{"compound": "Mo2SSeTe2", "space_group": "P3m1", "method": "r²SCAN+D3(BJ)", "volume per atom [Å3/atom]": 22.1}
{"compound": "ordered CdSe0.8Te0.2", "space_group": "R3m", "method": "SevenNet-0 (machine-learned potential)", "volume per atom [Å3/atom]": 31.1}
{"compound": "MgHg3Se3Te", "space_group": "Amm2", "method": "hybrid DFT (HSE06)", "volume per atom [Å3/atom]": 30.2}
{"compound": "Mg2NiLi", "space_group": "Fm-3m", "method": "r²SCAN-L", "volume per atom [Å3/atom]": 15.5}
{"compound": "3R graphite (C)", "system": "uniaxial strain ∥ [11-20]: +0.5%", "observed": "unstrained C (R-3m): volume = 8.74 Å³/atom (diffraction)", "method": "rev-vdW-DF2", "volume per atom [Å3/atom]": 8.8}
{"compound": "BaAlSiF", "space_group": "P4/nmm", "method": "DFT (PBEsol)", "volume per atom [Å3/atom]": 21.1}
{"compound": "Co4Pd3Ni", "space_group": "Immm", "method": "EAM (force field)", "volume per atom [Å3/atom]": 12.7}
{"compound": "YTiAu6", "space_group": "Pmm2", "method": "DFT (r2SCAN)", "volume per atom [Å3/atom]": 18.3}